trirutile zinc tantalate by PET-OMat-S (machine-learned potential) => mean atomic volume 11.9 Å³ per atom [measured: ZnTa2O6 (Pbcn): volume 11.32 Å³/atom (diffraction)]